Compound  Space group  System  Method  Remark  Result  measured
trigonal AlBNP  P3m1, no. 156  cell parameters taken from AlBNAs  r2SCAN  -  theoretical band-gap energy 1.4 eV  -
rhombohedral Hf2Ta3C5  R-3m, no. 166  -  SevenNet-l3i5 (machine-learned potential)  -  bulk modulus K 292 GPa  -
Si3P4  P63/m  -  PBE  -  volume 22 Å^3/atom  -
triclinic PbSiGe2  P1, no. 1  -  revTPSS  -  theoretical band-gap energy 0.0 eV  -
zinc(II) selenide  -  -  PBEsol  -  transverse sound velocity vt of the polycrystalline aggregate 2.321 km s⁻¹; elastic Debye temperature θD 274.1 K  transverse speed of sound = 2.46 km/s, Debye temperature = 271.7 K (calorimetric, extrapolated to 0 K)
rhombohedral Hg6Sb3As  R-3m, no. 166  -  PBEsol  -  ΔEf 0.2 eV per atom  -
beta-gallium(II) sulfide  -  -  LDA  -  lowest optical-branch frequency at the BZ center (negative for an imaginary mode) 20.64 1/cm  -
orthorhombic SrCrB3O7  Cmme, no. 67  -  PBE+U  -  net magnetic moment μ 0.2 μB per atom  -
Mn2PI  Cm  -3% uniaxial strain along [100]  PBE  -  net magnetic moment μ 0.0 μB per atom  -
zinc aluminate spinel  -  under biaxial strain of -2.4% in the (001) plane  PET-OMAD-S+D3(BJ) (machine-learned potential)  -  volume 9 Å^3/atom  unstrained ZnAl2O4 (Fd-3m): volume = 9.46 Å³/atom (diffraction)
alpha-germanium(IV) nitride  -  -  PET-OMAD-S (machine-learned potential)  -  ΔEf -0.2 eV per atom  Ge3N4 (phase not stated): formation enthalpy = -65.3 kJ/mol (298 K)
CrTiCN  Cm  -  PBE  -  DOS near EF (about ±0.4 eV) 0.334 states/eV per atom; maximum local spin moment 1.934 μ_B  -
PtNi3Si4  P4/mmm  -  LDA  -  DOS near EF (about ±0.2 eV) 0.320 states/eV per atom  -
SnPtSe4  -  sheet  LDA  -  VBM depth below vacuum 5.7 eV  -
1T-tin(IV) selenide  -  -  PBE+D3(BJ)  without LO-TO splitting  highest Γ-point phonon frequency 241 1/cm  -
rhombohedral GaAl3O6  R3, no. 146  -  SevenNet-0+D3(BJ) (machine-learned potential)  -  volume 9 Å^3/atom  -
InGaSe2  -  sheet  HSE03  doubtful  CBM depth below vacuum 3.9 eV  -
SnPb2S3  I4/mmm  +1.5% uniaxial strain along [001]  LDA  -  energy difference ΔE with respect to the unstrained lattice 2.585 meV atom⁻¹; uniaxial tensile stress (negative in compression) 2.212 GPa  -
YAlN2  I41/amd  -  PBEsol  -  conduction-band effective mass 0.33 m0  -
trigonal W3MoSe5Te3  P3m1, no. 156  applied [11-20]–[0001] shear of +1.5%  GLLB-SC  -  conduction-band effective mass 0.47 m0  -
alpha-NaS  P-62m  +1.6% biaxial strain in the (0001) plane  PBE+D3(BJ)  -  conduction-band effective mass 0.38 m0  -
MnCl2  C2/m  -2% biaxial strain in the (001) plane  HSE06  -  net magnetic moment μ 0.0 μB per atom  -
rhombohedral Sc2RuBiO6  R3, no. 146  under biaxial strain of +1.5% in the (0001) plane  PBE  -  strain component in the direction normal to (0001) -1.951 %  -
tungsten diselenide  -  sheet, biaxially strained in plane by +2.4%  PET-OMAD-S+D3(BJ) (machine-learned potential)  -  energy difference ΔE with respect to the unstrained lattice 14.81 meV atom⁻¹; mean normal membrane stress (tension positive) 2.997 N/m  -